Calculated properties

- SrCa3Fe2O6 (Cm): PBE+U mean atomic volume 14 Å³/atom
- trigonal LaAgOS (P3m1): GGA-PBEsol mean atomic volume 21 Å³/atom; vs experiment: LaAgOS (P4/nmm): volume 18.74 Å³/atom (diffraction)
- tetragonal Ta3VO10 (P4mm): PET-OMat-S (machine-learned potential) mean atomic volume 18 Å³/atom
- hexagonal CdAl2SnO6 (P-6m2): MACE-MPA-0 (machine-learned potential) mean atomic volume 13 Å³/atom
- Ge2Si4C (Cm), -3% biaxial strain in the (010) plane: DFT-LDA mean atomic volume 16 Å³/atom
- tetragonal Ti2TaNbRu4 (P4/mmm), +2.4% biaxial strain in the (001) plane: PET-MAD-S 1.6 (machine-learned potential) mean atomic volume 16 Å³/atom
- orthorhombic TiVGa5 (Pmc21): r²SCAN mean atomic volume 16 Å³/atom
- tetragonal LuYN2 (P4/mmm): MACE-MPA-0 (machine-learned potential) mean atomic volume 14 Å³/atom
- Ag, +2.4% uniaxial strain along [110]: SCC-DFTB (tight binding) mean atomic volume 19 Å³/atom; vs experiment: unstrained Ag (Fm-3m): volume 17.06 Å³/atom (diffraction)
- rhombohedral SnGeSeTe (R3m), -3% biaxial strain in the (0001) plane: MACE-MPA-0 (machine-learned potential) (remark: doubtful: it relaxed to a cell whose proportions differ from the given one's by over 8%) mean atomic volume 28 Å³/atom
- CdGeO3 ilmenite: r²SCAN mean atomic volume 11 Å³/atom; vs experiment: CdGeO3 (C2/c): volume 13.41 Å³/atom (diffraction)
- monoclinic HfZrO4 (Pc), -1% uniaxial strain along [010]: AM05 mean atomic volume 11 Å³/atom
- tetragonal AlTaO4 (I41md), -1.5% biaxial strain in the (001) plane: PET-OMat-S (machine-learned potential) mean atomic volume 10 Å³/atom; vs experiment: unstrained AlTaO4 (C2/m): volume 11.73 Å³/atom (diffraction)
- cubic La2TiCoO6 (Fm-3m): r²SCAN mean atomic volume 12 Å³/atom
- monoclinic TaPtSe4 (C2/c), +0.75% uniaxial strain along [010]: PBE+D3(BJ) mean atomic volume 21 Å³/atom
- rhombohedral TiRuO3 (R-3): SevenNet-l3i5 (machine-learned potential) (remark: doubtful: it relaxed to a cell whose proportions differ from the given one's by over 8%) mean atomic volume 10 Å³/atom